Simulation summary

When the Pd-Au-Cu-Al compound PdAuCu4Al6 in I4/mmm is calculated with r²SCAN, the volume is 13.6 Å³ per atom.

In experiments on CsVI3 (P63/mmc), the volume is 38.72 Å³/atom (diffraction). We ran r2SCAN+D3(BJ)-ATM on CsVI3 in P63/mmc (remark: not the ground state) and found that its volume is 39.3 Å³ per atom.

We ran PET-OMat-S (machine-learned potential) on the V-Ni-Ga compound VNi4Ga in P-1 and found that its volume is 11.6 Å³ per atom.

We ran HSE06 on MgCu2SiS2Se2 in Fmm2 and found that its volume is 20.4 Å³ per atom.

We ran PBEsol on Fe4Ir4Mn4Al3Ga in P-43m and found that its volume is 12.8 Å³ per atom.

We ran r²SCAN on copper zinc germanide (Cu6Zn5Ge) in P2/m and found that its volume is 12.7 Å³ per atom.

Measurements on CsMnO4 (Pnma) find a volume of 19.32 Å³/atom (diffraction). When orthorhombic cesium permanganate in Pnma is calculated with r2SCAN+rVV10, the volume is 18.2 Å³ per atom.

When SrAg2GeSi in I4mm is calculated with r2SCAN+rVV10, the volume is 20.5 Å³ per atom.

When SrCaNCl in R3m is calculated with HSE06, the volume is 21.0 Å³ per atom.

When the Ti-W-Al compound TiW5Al2 in P-4m2 is calculated with HSE12s, the volume is 15.3 Å³ per atom.

We ran PET-MAD-S 1.6 (machine-learned potential) on ordered CdSe0.2Te0.8 in I-4 and found that its volume is 33.9 Å³ per atom.

We ran rev-vdW-DF2 on ordered GeS0.5Se0.5 in P21/c and found that its volume is 22.2 Å³ per atom.

When the Zr-Ru-Li-Zn compound Zr6Ru2LiZn3 in I4mm is calculated with PBEsol, the volume is 17.5 Å³ per atom.

When LaCrOSe2 in C2/m is calculated with r²SCAN, the volume is 19.2 Å³ per atom.

When cesium rubidium telluride (CsRbTe3) in Cmc21 is calculated with HSE06, the volume is 45.0 Å³ per atom.

When LiAg2PSe4 in I-42m is calculated with r²SCAN, the volume is 24.8 Å³ per atom.